| compound | space group | theory | bulk modulus [GPa] | experimental value |
|---|---|---|---|---|
| TaZn3 | Pm-3m | PBEsol | 148 | - |
| Li2NiIn | F-43m | PBEsol | 64 | - |
| ScAlP2 | R3m | PET-OMat-S (machine-learned potential) | 67 | - |
| In2AlPAs2 | I-4m2 | PET-MAD-S 1.6 (machine-learned potential) | 64 | - |
| ordered Hg0.25Zn0.75Te | P3m1 | PET-OMat-S+D3(BJ) (machine-learned potential) | 45 | - |
| niobium iron antimonide half-Heusler | - | PBEsol | 184 | - |
| KMgAs | P4/nmm | PET-OMat-S (machine-learned potential) | 26 | - |
| molybdenum | - | LDA | 291 | bulk modulus = 261.2 GPa (bcc, polycrystal, 298 K) |
| tellurium | P3121 | PBE | 47 | bulk modulus = 22 GPa (trigonal) |
| CdHgZnSe3 | P3m1 | Stillinger-Weber (force field) | 57 | - |
| Hf5SiN8 | F-43m | PET-OMAD-S (machine-learned potential) | 228 | - |
| wurtzite magnesium selenide | P63mc | MACE-MPA-0 (machine-learned potential) | 48 | MgSe (Fm-3m): bulk modulus = 62.8 GPa (powder, energy-dispersive X-ray diffraction under pressure) |